Simulation summary

## Ti2TaC (P63/mmc), at 10 GPa
hybrid DFT (HSE06) results
density of states within about 0.2 eV of the Fermi energy: 0.607 states/eV per atom

## La2SnN2Se2 (I4/mmm)
MGGAC results
hole effective mass mh* harmonically averaged over directions: 0.433 m_e

## Cd2Pb2SSe3 (Cm, No. 8), at 4.5 GPa
DFT-PBEsol results
remark: doubtful: the gap is so narrow that the bands may be inverted
hole effective mass mh* harmonically averaged over directions: 0.403 m_e

## VRuCoGa (F-43m)
hybrid DFT (HSE06) results
remark: doubtful: it includes the strain energy of another functional's geometry
enthalpy of formation: -0.52 eV per atom

## PbH3BrClF (Pnma), at 1 GPa
r2SCAN+D3(BJ) results
calculated lowest direct bandgap: 2.909 eV

## ilmenite-type SnZnO3 (R-3, No. 148)
DFT (r2SCAN) results
enthalpy of formation: -1.73 eV per atom

## AlInPAs (P3m1, No. 156), on the lattice of InAlPSb
DFT-PBEsol results
remark: doubtful: the gap is so narrow that the bands may be crossed or inverted
calculated band gap: 0.13 eV

## InAuCa (Pnma, No. 62)
DFT (r2SCAN) results
atomic volume: 24.0 A^3/atom
experimental value: volume 23.72 Å³/atom (diffraction)

## NbSc2NaO6 (R3, No. 146)
TASK results
electron effective mass m*: 2.86 m_e

## La2CdZnSb2O2 (P-4m2)
BEEF-vdW results
lowest zone-center optical phonon frequency (negative if imaginary): 43.14 1/cm

## TiWS2Se2 (P-3m1), -0.5% biaxial strain in the (0001) plane
DFT (r2SCAN) results
density of states within about 0.4 eV of the Fermi energy: 0.240 states/eV per atom

## YGe2 (I4_1/amd, No. 141)
DFT (r2SCAN) results
density of states within about 0.2 eV of the Fermi energy: 0.323 states/eV per atom
modulus of rigidity (Hill average): 25.42 GPa
isotropic Young's modulus in the Voigt–Reuss–Hill (VRH) scheme: 68.67 GPa
elastic stiffness coefficient c11: 133.0 GPa
elastic stiffness coefficient c12: 53.93 GPa
elastic stiffness coefficient c13: 46.04 GPa

## AgRhP2O8 (C2/m, No. 12), +3% biaxial strain in the (001) plane
DFT-PBEsol results
remark: doubtful
strain energy: 10.81 meV/atom
average in-plane stress (tensile positive): 5.050 GPa

## Pt2Co3Ni2Al7 (P2/m), +4.5% shear strain between [010] and [100]
vdW-DF2 results
magnetic moment: 0.16 μB/atom

## Ag4RbFr3 (Pmmm, No. 47)
PET-MAD-S 1.6 (machine-learned potential) results
bulk modulus B: 14 GPa

## CoMnCaBaO5 (I4/mmm, No. 139)
optPBE-vdW results
density of states within about 0.4 eV of the Fermi energy: 0.493 states/eV per atom
spin polarization near the Fermi level: -32.89 %
largest atomic spin magnetic moment: 3.030 μB

## SiS2 (P4_2/nmc, No. 137)
HSE06+D3(BJ) results
atomic volume: 19.9 A^3/atom
experimental value: SiS2 (I-42d): volume 21.34 Å³/atom (diffraction)

## COS (R3m, No. 160)
HSE06+BSE results
Eb^exc of the direct-exciton ground state: 4.365 eV
EX (lowest bright state): 4.864 eV

## Hg3CdS4 (R3m, No. 160), +2.4% uniaxial strain along [11-20], other dimensions held
hybrid DFT (HSE06) results
calculated lowest direct bandgap: 0.635 eV

## NiZnN (P4/mmm, No. 123)
vdW-DF2 results
elastic stiffness coefficient c33: 431.8 GPa
elastic stiffness coefficient c44: 22.89 GPa
Poisson's ratio νH in the Hill approximation: 0.386
speed of sound (longitudinal, polycrystalline): 5.037 km s⁻¹
S-wave velocity of the polycrystalline material: 2.170 km s⁻¹
Debye temperature from elastic constants: 316.5 K

## ZnCu2Pd6 (Fmmm, No. 69)
DFT-PBEsol results
bulk modulus B: 188 GPa

## β-CdUO4, +2.4% uniaxial strain along [001]
DFT-PBEsol results
remark: without LO-TO splitting
top zone-centre optical mode: 707 1/cm

## Ru4WV5 (P4/mmm, No. 123)
hybrid DFT (HSE06) results
density of states within about 0.2 eV of the Fermi energy: 0.854 states/eV per atom
modulus of rigidity (Hill average): 96.81 GPa
isotropic Young's modulus in the Voigt–Reuss–Hill (VRH) scheme: 260.7 GPa
elastic stiffness coefficient c11: 418.5 GPa
elastic stiffness coefficient c12: 178.5 GPa
elastic stiffness coefficient c13: 241.9 GPa

## Sn4GeS4Se6 (P3m1, No. 156), +2.4% uniaxial strain along [0001]
r2SCAN+D3(BJ) results
strain energy: 0.923 meV/atom
uniaxial stress σ (positive in tension): 0.566 GPa

## IrLa2CaO6 (R-3, No. 148)
DFT-PBEsol results
magnetic moment: 0.10 μB/atom

## Sn (Cmcm, No. 63), -1.5% biaxial strain in the (001) plane
DFT (r2SCAN) results
atomic volume: 37.4 A^3/atom
experimental value: unstrained Sn (I41/amd): volume 27.05 Å³/atom (diffraction)

## IrSeBr (Pmmn, No. 59)
r2SCAN-L results
calculated band gap: 0.00 eV

## VNiBi (P63/mmc)
rMS-RPBEl results
remark: not the ground state; doubtful: it includes the strain energy of another functional's geometry
enthalpy of formation: 0.20 eV per atom

## C2N2O6S2 (C2/c, No. 15), at 6 GPa
PET-OMat-S+D3(BJ) (machine-learned potential) results
atomic volume: 10.7 A^3/atom

## Cu2GeTe3 (Imm2), at 2 GPa
PET-OMat-S (machine-learned potential) results
bulk modulus B: 58 GPa

## V2SiAs2S2 (P-6m2, No. 187)
PET-MAD-S 1.6 (machine-learned potential) results
enthalpy of formation: -0.17 eV per atom

## Cs2NaNF6 (Fm-3m), at 9 GPa
rev-vdW-DF2 results
hole effective mass mh* harmonically averaged over directions: 5.996 m_e